Simulation summary

tin ditelluride (R-3m, rhombohedral) / r²SCAN+D3(BJ) (remark: without LO-TO splitting) / maximum zone-center phonon frequency (no LO-TO splitting): 180 cm-1
Cr1 Ru2 (I4/mmm, tetragonal) / HSE06 / enthalpy of formation: 0.57 eV per atom
Hf3PtS3Se5 (P3m1), +2% biaxial strain in the (0001) plane / rVV10 / lowest zone-centre optic mode frequency (negative when imaginary): 16.42 cm-1
Ca2 In1 N1 Pd1 (P4/mmm, tetragonal) / HSE06 / computed band-gap energy: 0.00 eV
Au2 Nb1 (P6/mmm, hexagonal), pressurized to 12 GPa / r2SCAN / (V − V0)/V0: -5.208 %
As1 In3 P2 (C222, orthorhombic) / PET-OMAD-S (machine-learned potential) / θD^el: 269.2 K
Sb3 Sc4 Se1 (Pm-3m, cubic) / TPSS / mean atomic volume: 24.2 Å³/atom
In3GaP2As2 (Cm) / SCAN+rVV10 / mean atomic volume: 25.3 Å³/atom
MgCuVO4 (Cmcm) / MS0 / enthalpy of formation: -2.20 eV per atom
Ge1 K4 P4 Si1 (I222, orthorhombic), +1% uniaxial deformation along [001] / HISS / computed smallest direct gap: 2.544 eV
In5 Mg3 Pt4 (P-43m, cubic) / PBEsol (remark: doubtful) / N(E) within ~0.4 eV of EF: 0.430 states/eV per atom / excess enthalpy over a mechanical mixture of Fm-3m PtIn2 and Fm-3m PtMg2: -32.56 meV per atom
CaOsPtSi2 (I-4m2) / PBEsol / C33: 236.4 GPa / C44: 80.74 GPa / VRH Poisson's ratio: 0.247 / longitudinal sound speed in the polycrystalline material: 5.322 km/s / transverse elastic wave velocity in the polycrystal: 3.085 km/s / θD^el: 398.9 K
Ag1 Ca6 Pt1 (Amm2, orthorhombic) / PET-OMat-S (machine-learned potential) / enthalpy of formation: -0.40 eV per atom
Al1 Cu1 Ti1 (Immm, orthorhombic) / AM05 / mean atomic volume: 14.3 Å³/atom
CsTaOI3Br (P1) / HSE06+D3(BJ) (remark: without LO-TO splitting) / maximum zone-center phonon frequency (no LO-TO splitting): 615 cm-1
Sr2Cr3As2O2 (I-4m2), at 4 GPa / mBEEF / net spin moment: 0.34 μB/atom
C4 Nb1 Si1 Zr2 (P3m1, trigonal) / r2SCAN (remark: without LO-TO splitting) / maximum zone-center phonon frequency (no LO-TO splitting): 721 cm-1
Nb5Ru (P4/mmm) / PET-MAD-S 1.6 (machine-learned potential) / mean atomic volume: 17.3 Å³/atom
La4 O8 Pd3 (I4/mmm, tetragonal), (001)-plane biaxial strain: -0.8% / TM / computed band-gap energy: 0.00 eV
Mg1 O3 Zn2 (I-4m2, tetragonal), (110) biaxial strain, ε∥ = -2.25%, ε⊥ = 0 / HSE06 / computed band-gap energy: 3.29 eV [measured: Mg1 O3 Zn2 (alloy, P63mc): band gap 3.99 eV (film, optical transmission)]
Cd2 In1 Pt9 (P-3m1, trigonal) / PET-OMAD-S (machine-learned potential) / K0: 196 GPa
Al6 As3 Ga1 Sb4 (R3m, rhombohedral) / SevenNet-0 (machine-learned potential) / VRH shear modulus G: 20.79 GPa / aggregate Young's modulus Y (VRH): 55.11 GPa / C11: 81.31 GPa / C12: 38.07 GPa / C13: 35.85 GPa / C33: 92.33 GPa
tantalum tetratelluride (P4/mcc, tetragonal), -0.8% uniaxial deformation along [001] / optB88-vdW / strain energy Es: 0.643 meV per atom / uniaxial stress σ (positive in tension): -0.788 GPa
Fe4 Nb1 Sb4 V3 (P-43m, cubic) / PBEsol / K0: 179 GPa